Calculated properties

| Crystal | Space group | System | Theory | Result | lab value |
|---|---|---|---|---|---|
| Br6Cs2HgIn | P4/mmm | - | DFT (PBEsol) | ρ 5.053 g/cm3; average distance from each atom to its closest neighbor 2.968 Å; a 5.555 Å; cell length c 11.29 Å; mean bond length between the Hg site and its 6 nearest neighbours 2.835 Å | - |
| alpha-Fe | - | bcc starting configuration | DFT (PBE) | ρ 8.175 g/cm3; average distance from each atom to its closest neighbor 2.452 Å; a 2.831 Å; minimum nearest-neighbour distance for Fe 2.452 Å | density 7.84 g/cm³ (Fe I), a = 2.866 Å (bcc, ferrite phase in carbon steel) |
| diamond cubic Si | Fd-3m | - | r2SCAN meta-GGA | ρ 2.318 g/cm3; average distance from each atom to its closest neighbor 2.355 Å; a 5.440 Å; mean bond length between the Si site and its 4 nearest neighbours 2.355 Å | density 2.33 g/cm³ (bulk), a = 5.43 Å (diamond, 300 K) |
| rock-salt YN | Fm-3m | -0.8% uniaxial strain along [110] | DFT (PBE) | ρ 5.852 g/cm3; average distance from each atom to its closest neighbor 2.440 Å; shortest N–neighbor distance in the first coordination shell 2.440 Å; longest N bond length in the first coordination shell 2.452 Å; average transverse strain 0.157 % | unstrained YN (Fm-3m): density 5.89 g/cm³ (X-ray density) |
| GaN3Sc2 | P-3m1 | - | DFT (PBEsol) | ρ 5.287 g/cm3; average distance from each atom to its closest neighbor 2.183 Å; a 3.124 Å; cell length c 7.493 Å; mean bond length between the Ga site and its 6 nearest neighbours 2.156 Å | - |
| GeHfN2 | P4/mmm | - | DFT (PBEsol) | ρ 10.12 g/cm3; average distance from each atom to its closest neighbor 2.227 Å; a 3.155 Å; cell length c 13.81 Å; mean bond length between the Ge site and its 6 nearest neighbours 2.273 Å | - |
| NbSb2Ta | Cm | - | DFT (PBEsol) | ρ 10.39 g/cm3; average distance from each atom to its closest neighbor 2.771 Å; a 12.63 Å; unit-cell parameter b 3.690 Å; cell length c 7.424 Å; cell angle beta (conventional cell) 107.1 ° | - |
| Al2SeTe | Cm | - | PBE+D3(BJ) | ρ 3.911 g/cm3; average distance from each atom to its closest neighbor 2.523 Å; a 20.20 Å; unit-cell parameter b 3.905 Å; cell length c 8.676 Å; cell angle beta (conventional cell) 104.1 ° | - |
| PtReSe4 | P2/m | - | rev-vdW-DF2 | ρ 9.324 g/cm3; average distance from each atom to its closest neighbor 2.520 Å; a 5.370 Å; unit-cell parameter b 3.472 Å; cell length c 6.666 Å; cell angle beta (conventional cell) 92.71 ° | - |
| AuCuO8Re2 | I-4 | - | DFT (PBEsol) | ρ 8.060 g/cm3; average distance from each atom to its closest neighbor 1.825 Å; a 5.563 Å; cell length c 10.13 Å; mean bond length between the Cu site and its 8 nearest neighbours 2.474 Å | - |
| O6Pb2TiZr | P4mm | - | DFT (PBEsol) | ρ 8.041 g/cm3; average distance from each atom to its closest neighbor 2.067 Å; a 3.994 Å; cell length c 8.406 Å; mean bond length between the Zr site and its 6 nearest neighbours 2.106 Å | - |
| Ge2SiTa | P-4m2 | - | r2SCAN meta-GGA | ρ 6.305 g/cm3; average distance from each atom to its closest neighbor 2.449 Å; a 3.921 Å; cell length c 6.069 Å; mean bond length between the Ta site and its 4 nearest neighbours 2.543 Å | - |
| GeN2Zn | R3m | - | DFT (PBEsol) | ρ 5.981 g/cm3; average distance from each atom to its closest neighbor 1.873 Å; a 3.183 Å; cell length c 15.76 Å; average distance from the Ge site to its first coordination shell 1.780 Å | - |
| HfO6RuSn2 | C2/m | - | DFT (PBEsol) | ρ 8.055 g/cm3; average distance from each atom to its closest neighbor 2.079 Å; a 9.647 Å; unit-cell parameter b 5.599 Å; cell length c 5.750 Å; cell angle beta (conventional cell) 125.5 ° | - |
| Co2CuNb | P3m1 | - | DFT (PBEsol) | ρ 9.044 g/cm3; average distance from each atom to its closest neighbor 2.479 Å; a 2.620 Å; cell length c 8.470 Å; mean bond length between the Nb site and its 12 nearest neighbours 2.688 Å | - |
| AsClTa | P-3m1 | - | PBE+D3(BJ) | ρ 8.588 g/cm3; average distance from each atom to its closest neighbor 2.596 Å; a 3.135 Å; cell length c 26.47 Å | - |
| Mg5Se8Zn3 | R3m | - | DFT (PBE) | ρ 4.790 g/cm3; average distance from each atom to its closest neighbor 2.726 Å; a 3.839 Å; cell length c 77.35 Å; mean bond length between the Se site and its 6 nearest neighbours 2.741 Å | - |
| Ag2In | P6_3/mmc | - | DFT (PBE) | ρ 9.258 g/cm3; average distance from each atom to its closest neighbor 2.837 Å; a 4.836 Å; cell length c 5.856 Å; average distance from the Ag site to its first coordination shell 3.073 Å | - |
| Mo2Ga3 | P4/m | - | DFT (PBEsol) | ρ 8.914 g/cm3; average distance from each atom to its closest neighbor 2.550 Å; a 6.442 Å; cell length c 3.601 Å; mean bond length between the Mo site and its 12 nearest neighbours 2.799 Å | - |
| N2NbTa | C2 | - | DFT (PBE) | ρ 11.45 g/cm3; average distance from each atom to its closest neighbor 2.219 Å; a 4.121 Å; unit-cell parameter b 10.31 Å; cell length c 6.515 Å; cell angle beta (conventional cell) 108.4 ° | - |
| TiV | I4_1/amd | - | DFT (PBEsol) | ρ 5.625 g/cm3; average distance from each atom to its closest neighbor 2.666 Å; a 6.153 Å; cell length c 6.163 Å; mean bond length between the V site and its 8 nearest neighbours 2.666 Å | - |
| HfS3TeW | P3m1 | - | r2SCAN+D3(BJ) | ρ 7.444 g/cm3; average distance from each atom to its closest neighbor 2.527 Å; a 3.487 Å; cell length c 12.42 Å; mean bond length between the Hf site and its 3 nearest neighbours 2.470 Å | - |
| Al12Mo | Im-3 | - | DFT (PBE) | ρ 3.199 g/cm3; average distance from each atom to its closest neighbor 2.732 Å; a 7.581 Å; mean bond length between the Mo site and its 12 nearest neighbours 2.732 Å | density 3.28 g/cm³ (pycnometric), a = 7.582 Å (cubic) |
| β-Ti | - | - | DFT-LDA | ρ 5.032 g/cm3; average distance from each atom to its closest neighbor 2.738 Å; a 3.161 Å; mean bond length between the Ti site and its 8 nearest neighbours 2.738 Å | density 4.35 g/cm³ (β, bcc, high-temperature phase), a = 3.32 Å (BCC, above 882 C) |
| antiperovskite AlMn3N | - | - | DFT (PBEsol) | ρ 6.626 g/cm3; average distance from each atom to its closest neighbor 2.015 Å; a 3.722 Å; mean bond length between the Al site and its 12 nearest neighbours 2.632 Å | a = 3.854 Å (polycrystal, 298 K, XRD) |
| W2N | I41/amd | - | DFT-LDA | ρ 17.91 g/cm3; average distance from each atom to its closest neighbor 2.092 Å; a 4.236 Å; cell length c 7.890 Å; mean bond length between the W site and its 3 nearest neighbours 2.111 Å | W2N (cubic, Fm-3m): density 17.7 g/cm³ |
| HgBe5Te6 | Cm | - | r2SCAN meta-GGA | ρ 5.707 g/cm3; average distance from each atom to its closest neighbor 2.476 Å; a 7.113 Å; unit-cell parameter b 12.33 Å; cell length c 7.110 Å; cell angle beta (conventional cell) 109.4 ° | - |
| SbNi3 | Pmmn | - | DFT (PBEsol) | ρ 9.960 g/cm3; average distance from each atom to its closest neighbor 2.551 Å; a 4.220 Å; unit-cell parameter b 5.255 Å; cell length c 4.478 Å; mean bond length between the Sb site and its 12 nearest neighbours 2.606 Å | a = 4.301, b = 5.35, c = 4.526 Å (diffraction, on the paper's own axes) |
| Cs4SnPCl3 | P-6m2 | - | DFT (PBE) | ρ 3.010 g/cm3; average distance from each atom to its closest neighbor 3.322 Å; a 10.21 Å; cell length c 4.809 Å; mean bond length between the Cl site and its 6 nearest neighbours 3.687 Å | - |
| GeN4O2Si2Zr | P1 | - | DFT (PBE) | ρ 3.568 g/cm3; average distance from each atom to its closest neighbor 1.728 Å; a 5.166 Å; unit-cell parameter b 5.613 Å; cell length c 5.632 Å; mean bond length between the Zr site and its 4 nearest neighbours 2.044 Å | - |
| zinc-blende NSc | - | - | DFT (PBEsol) | ρ 3.455 g/cm3; average distance from each atom to its closest neighbor 2.096 Å; a 4.840 Å; mean bond length between the Sc site and its 4 nearest neighbours 2.096 Å | NSc (B1, Fm-3m): density 4.21 g/cm³ |
| Hg3Sb | Pmmm | at p = 4 GPa | DFT (PBEsol) | ρ 13.14 g/cm3; ΔV/V -6.433 % | - |